{"formula": "CuAl2-type FeGe2", "case": "uniaxially strained by +0.75% along [001]", "xc": "PBEsol", "magnetization M [Bohr magnetons per atom]": 0.35}
{"formula": "Hf5ZrSe8", "sg": "P1", "xc": "r2SCAN", "longest Se bond length in the first coordination shell [Å]": 2.922}
{"formula": "HfZr4Zn5", "sg": "P4/mmm", "case": "+1.6% uniaxial strain along [100]", "xc": "OFR2", "density of states N(E) averaged over approximately E_F ± 0.2 eV [states/eV per atom]": 0.283}
{"formula": "Ti3NbFe", "sg": "C2/m", "xc": "OFR2", "remark": "doubtful: it includes the strain energy of another functional's geometry", "formation energy from the elements [eV atom⁻¹]": -0.11}
{"formula": "Ti3Co7", "sg": "C2/m", "xc": "MACE-MPA-0 (machine-learned potential)", "lowest Γ-point phonon frequency excluding acoustic modes (imaginary reported as negative) [1/cm]": 89.74}
{"formula": "CdHfPd2", "sg": "Fm-3m", "xc": "PBEsol", "single-crystal elastic constant C44 [GPa]": 74.65, "Poisson's ratio from the Hill-averaged bulk and shear moduli": 0.386, "longitudinal sound speed in the polycrystalline material [km/s]": 4.175, "isotropic aggregate V_S [km/s]": 1.801, "elastic Debye temperature θ_D [K]": 235.9}
{"formula": "chalcopyrite ZnGeAs2", "case": "uniaxially strained by +0.8% along [100]", "xc": "PBEsol", "V/N [Å^3/atom]": 22.5, "experiment": "unstrained ZnGeAs2 (I-42d): volume 22.40 Å³/atom (diffraction)"}
{"formula": "Cu2RhI6", "sg": "R-3", "xc": "rVV10", "ρ [g/cm^3]": 6.092, "mean nearest-neighbour distance [Å]": 2.749, "lattice parameter a [Å]": 7.017, "lattice parameter c [Å]": 19.01, "mean distance d_avg of the 2 nearest atoms from the I site [Å]": 2.778}
{"formula": "orthorhombic BaTiO3", "case": "+4.5% [010]/[100] shear strain", "xc": "vdW-DF-C09", "CBM effective mass [m_0]": 0.67, "experiment": "BaTiO3 (P4mm): electron mass 6.5 m_e (n-type)"}
{"formula": "C7H10O5", "sg": "P1", "xc": "rVV10", "calculated E_g (direct) [eV]": 4.585}
{"formula": "FeB-type MnB", "xc": "PBEsol", "density of states N(E) averaged over approximately E_F ± 0.2 eV [states/eV per atom]": 0.599, "degree of spin polarisation around E_F [%]": 31.77, "maximum local spin moment [μ_B]": 1.823}
{"formula": "Mg2ZrRh4Ge", "sg": "P4/mmm", "xc": "r2SCAN", "lattice parameter a [Å]": 4.321, "lattice parameter c [Å]": 6.414, "ρ [g/cm^3]": 8.654, "mean nearest-neighbour distance [Å]": 2.664}